First-principles data

Task: estimate the DFT (PBEsol) result for tetragonal Ga2Te5 (I4/m) (ε_[100] = +0.75%, uniaxial) (remark: without LO-TO splitting).
Answer: highest zone-center phonon frequency 231 cm⁻¹

Q: What does HSEsol+SOC give for Co2AlGe2 (P-3m1) (remark: without LO-TO splitting)?
A: The highest zone-center phonon frequency is 371 cm⁻¹.

Q: What does HSE06 hybrid DFT give for hexagonal Mo2P3 (P-6m2) (+2.25% biaxial (0001) strain at constant perpendicular cell length) (remark: without LO-TO splitting)?
A: The highest zone-center phonon frequency is 558 cm⁻¹.

Task: estimate the HSE06 hybrid DFT result for trigonal Al3Ga2InSb6 (P3m1) (3 GPa) (remark: without LO-TO splitting).
Answer: highest zone-center phonon frequency 350 cm⁻¹

Task: estimate the HSE06 hybrid DFT result for hexagonal Hf2SiO (P63/mmc) (+1% isotropic strain within the (0001) plane) (remark: without LO-TO splitting).
Answer: highest zone-center phonon frequency 456 cm⁻¹

Task: estimate the N12 result for RbAu3Si (R3m) (+1.5% biaxial strain in the (11-20) plane, other dimensions held) (remark: without LO-TO splitting).
Answer: highest zone-center phonon frequency 285 cm⁻¹

Q: What does r2SCAN+D3(BJ) give for trigonal ordered Ta0.5Nb0.5SSe (P3m1) (remark: without LO-TO splitting)?
A: The highest zone-center phonon frequency is 380 cm⁻¹.

Q: What does DFT (PBEsol) give for perovskite InBiO3 (Pna21) (+2.4% biaxial (001) strain at constant perpendicular cell length) (remark: without LO-TO splitting)?
A: The highest zone-center phonon frequency is 536 cm⁻¹.

Q: What does PET-OMAD-S+D3(BJ) (machine-learned potential) give for Cd5ZnS4Se2 (P3m1) (remark: without LO-TO splitting)?
A: The highest zone-center phonon frequency is 326 cm⁻¹.

Q: What does r2SCAN meta-GGA give for FeB-type TiSi (Pnma) (remark: without LO-TO splitting)?
A: The highest zone-center phonon frequency is 465 cm⁻¹.

Q: What does r2SCAN+D3(BJ) give for tetragonal Hf3Te2 (I4/mmm) (+1.5% isotropic strain within the (001) plane) (remark: without LO-TO splitting)?
A: The highest zone-center phonon frequency is 178 cm⁻¹.

Task: estimate the rVV10 result for monoclinic Sn2O3 (C2/m) (+1% isotropic strain within the (001) plane) (remark: without LO-TO splitting).
Answer: highest zone-center phonon frequency 609 cm⁻¹

Task: estimate the r2SCAN meta-GGA result for ZrSiO4 (P4/nbm) (remark: without LO-TO splitting).
Answer: highest zone-center phonon frequency 910 cm⁻¹
Experimentally, ZrSiO4 (zircon, tetragonal, I41/amd) has a highest zone-centre phonon of 1008 cm⁻¹ (Raman spectroscopy).

Q: What does optB88-vdW give for cubic SnCuCoTi (F-43m) (remark: without LO-TO splitting)?
A: The highest zone-center phonon frequency is 214 cm⁻¹.

Q: What does r2SCAN meta-GGA give for cubic AuFe4Ti (F-43m) (remark: doubtful; without LO-TO splitting)?
A: The highest zone-center phonon frequency is 407 cm⁻¹.

Task: estimate the PET-OMat-S (machine-learned potential) result for monoclinic BiCoMgK3O6 (C2) (remark: without LO-TO splitting).
Answer: highest zone-center phonon frequency 507 cm⁻¹